{"formula": "ZrCdZn", "sg": "P6_3/mmc", "xc": "r2SCAN", "formation enthalpy [eV atom⁻¹]": -0.2}
{"formula": "Ni3Te2S2", "sg": "R-3m", "xc": "r2SCAN", "atomic volume [Å³/atom]": 18}
{"formula": "LiAlS2", "sg": "I-42d", "xc": "HSE06", "theoretical direct band gap [eV]": 4.59}
{"formula": "Na2IrSi3", "sg": "P6_3/mmc", "xc": "PBE", "formation enthalpy [eV atom⁻¹]": -0.2}
{"formula": "Ce4BiO4I", "sg": "P4/mmm", "xc": "r2SCAN+rVV10", "ρ [g/cm³]": 7.39, "energy relative to the most stable decomposition products [meV per atom]": 5, "cohesive energy (E_coh) [eV atom⁻¹]": 6.25, "N(EF) [per eV per atom]": 0.34}
{"formula": "Ba2BiInS5", "sg": "Cmc21", "xc": "r2SCAN", "net spin moment [Bohr magnetons per atom]": 0.0}
{"formula": "LiBa2NiO4", "sg": "I-4", "xc": "r2SCAN+U", "net spin moment [Bohr magnetons per atom]": 0.4}
{"formula": "Sc5Tl3", "sg": "P6_3/mcm", "xc": "PBE", "formation enthalpy [eV atom⁻¹]": -0.3}
{"formula": "witherite (barium carbonate)", "sg": "Pnma", "xc": "DD-r2SCANH with spin-orbit coupling", "energy by which the lowest direct gap exceeds the band gap with the DD-r2SCANH functional [eV]": 0.00}
{"formula": "Co(OH)2", "sg": "C2/m", "lab value": "Co(OH)2 (pink, P-3m1): formation enthalpy -539.7 kJ/mol (298.15 K)", "xc": "r2SCAN+rVV10", "formation enthalpy [eV atom⁻¹]": -1.0}
{"formula": "YNiGa3Ge", "sg": "I4mm", "xc": "r2SCAN", "formation enthalpy [eV atom⁻¹]": -0.5}
{"formula": "TaNbNi4Ir2", "sg": "Amm2", "xc": "r2SCAN", "net spin moment [Bohr magnetons per atom]": 0.0}
{"formula": "HoIr2B2", "sg": "Fddd", "xc": "PBE", "atomic volume [Å³/atom]": 15}
{"formula": "MgAu4Sn5", "sg": "Pmc2_1", "xc": "r2SCAN", "formation enthalpy [eV atom⁻¹]": -0.2}
{"formula": "K2IrH6", "sg": "Fm-3m", "xc": "r2SCAN", "formation enthalpy [eV atom⁻¹]": -0.2}
{"formula": "FeHPO4·H2O", "sg": "P21", "xc": "r2SCAN+U", "net spin moment [Bohr magnetons per atom]": 0.0}
{"formula": "MnCrF4", "sg": "P-1", "xc": "r2SCAN+U", "remark": "the magnetic order is undecided", "maximum local magnetic moment [Bohr magnetons]": 4.21, "magnetization [T]": 0.60, "energy by which FM order is favored over the best competing order [meV per magnetic atom]": -5}
{"formula": "GdInBi", "sg": "Cmcm", "xc": "r2SCAN", "formation enthalpy [eV atom⁻¹]": -0.7}
{"formula": "Cs2NaGaBr6", "sg": "Fm-3m", "xc": "r2SCAN", "ρ [g/cm³]": 4.23, "energy relative to the most stable decomposition products [meV per atom]": 56, "cohesive energy (E_coh) [eV atom⁻¹]": 2.89}
{"formula": "NaBiHf2O6", "sg": "Pmc21", "xc": "DD-RSH-CAM with spin-orbit coupling", "theoretical DD-RSH-CAM minimum direct gap minus fundamental gap [eV]": 0.07}
{"formula": "NaMgBO3", "sg": "C2/c", "xc": "HSE06", "formation enthalpy [eV atom⁻¹]": -2.5}
{"formula": "KCaF3 (potassium calcium fluoride)", "sg": "P4/mmm", "lab value": "KCaF3 (Pnma): band gap 10.86 eV", "xc": "r2SCAN", "theoretical direct band gap [eV]": 6.20}
{"formula": "Ta5Ge3", "sg": "I4/mcm", "xc": "r2SCAN", "formation enthalpy [eV atom⁻¹]": -0.4}
{"formula": "Na2ZrGe2O7", "sg": "P-1", "xc": "PBEsol, quasi-harmonic to first order", "orientationally averaged linear TEC α at room temperature (GGA-PBEsol) [ppm/°C]": 9.9, "average linear thermal expansion coefficient from 300 to 1000 K calculated with PBEsol [ppm/°C]": 11.4, "average Grüneisen parameter at room temperature (PBEsol)": 0.90}
{"formula": "ErAlO3 (erbium aluminate)", "sg": "Pnma", "xc": "PBE", "atomic volume [Å³/atom]": 10}
{"formula": "Sc3Bi", "sg": "Pm-3m", "xc": "PBE", "maximum local magnetic moment [Bohr magnetons]": 0.52, "magnetization [T]": 0.26, "magnitude of the spin polarisation of the Fermi-level density of states [%]": 3, "energy by which FM order is favored over the best competing order [meV per magnetic atom]": 18}
{"formula": "NaU3O8", "sg": "P-62m", "xc": "r2SCAN+rVV10", "maximum local magnetic moment [Bohr magnetons]": 0.89, "magnetization [T]": 0.00, "energy by which FM order is favored over the best competing order [meV per magnetic atom]": -12}
{"formula": "ZrNBr", "sg": "Pmmn", "lab value": "volume 21.37 Å³/atom (diffraction)", "xc": "PBE", "atomic volume [Å³/atom]": 25}
{"formula": "NbVSi", "sg": "P-62m", "xc": "r2SCAN", "atomic volume [Å³/atom]": 15}
{"formula": "Ba2CuTeO6", "sg": "C2/m", "xc": "r2SCAN+rVV10", "ρ [g/cm³]": 6.68, "energy relative to the most stable decomposition products [meV per atom]": -21, "cohesive energy (E_coh) [eV atom⁻¹]": 4.90}
{"formula": "CaIBr", "sg": "I4/m", "xc": "r2SCAN", "atomic volume [Å³/atom]": 42}
{"formula": "KCu2NbS4", "sg": "Ama2", "xc": "PBE", "atomic volume [Å³/atom]": 25}